HSE06 run on rhombohedral FrGeCl3 [R3m, no. 160] finished: calculated least direct gap = 2.62 eV
HSE06 run on monoclinic Li3YBr6 [C2/m, no. 12] finished: calculated least direct gap = 5.29 eV
HSE06 run on orthorhombic Al2CO [Pna2_1, no. 33] finished: calculated least direct gap = 4.42 eV
HSE06 run on orthorhombic KNd2CuS4 [Cmcm, no. 63] (remark: 4f levels left out) finished: calculated least direct gap = 1.86 eV
HSE06 run on tetragonal HgBeGeSe4 [I-4, no. 82] finished: calculated least direct gap = 1.76 eV
HSE06 run on cubic LiAg2GaF6 [Fm-3m, no. 225] finished: calculated least direct gap = 4.67 eV
HSE06 run on ThIrSb [F-43m] finished: calculated least direct gap = 1.07 eV
HSE06 run on AgSnCl3 [R3c] finished: calculated least direct gap = 4.28 eV
HSE06 run on orthorhombic LaScS3 [Pnma, no. 62] finished: calculated least direct gap = 2.78 eV
HSE06 run on BiSbF6 [Pm] finished: calculated least direct gap = 5.90 eV
r2SCAN+rVV10 run on orthorhombic K2BrClF2 [Cmcm, no. 63] finished: calculated least direct gap = 3.55 eV
HSE06 run on orthorhombic MgSiO3 [Pbca, no. 61] finished: calculated least direct gap = 6.77 eV; vs experiment: band gap = 8.8 eV (enstatite, 300 K, normal-incidence specular reflectance)
HSE06 run on trigonal ThH2I2 [P-3m1, no. 164] finished: calculated least direct gap = 3.04 eV
HSE06 run on rutile MgF2 [P4_2/mnm, no. 136] finished: calculated least direct gap = 9.47 eV; vs experiment: band gap = 12.4 eV (reflectance)
HSE06 run on rhombohedral InBr3 [R-3c, no. 167] finished: calculated least direct gap = 2.12 eV
HSE06 run on hexagonal GeSb4Te7 [P-3m1, no. 164] finished: calculated least direct gap = 0.59 eV
HSE06 run on orthorhombic SnCl2 [Pnma] finished: calculated least direct gap = 3.72 eV; vs experiment: band gap = 3.9 eV
HSE06 run on monoclinic Cs3Tl(TeO3)2 [Cm, no. 8] finished: calculated least direct gap = 3.33 eV, density = 5.11 g/cm³, energy above competing phases = 20 meV/atom
HSE06 run on LiBiS2 [R-3m] finished: calculated least direct gap = 1.99 eV
HSE06 run on NeAs2 [P63/mmc] finished: calculated least direct gap = 2.76 eV
HSE06 run on tetragonal K2InBr3 [I4/mmm, no. 139] finished: calculated least direct gap = 2.57 eV
r²SCAN run on monoclinic TlSnIF2 [Cm, no. 8] finished: calculated least direct gap = 2.87 eV
HSE06 run on monoclinic CeCl2F6 [Cm, no. 8] finished: calculated least direct gap = 2.31 eV
HSE06 run on monoclinic BaBiBS4 [C2/m, no. 12] finished: calculated least direct gap = 2.92 eV; vs experiment: band gap = 2.34 eV (experimental value quoted from Geng et al.)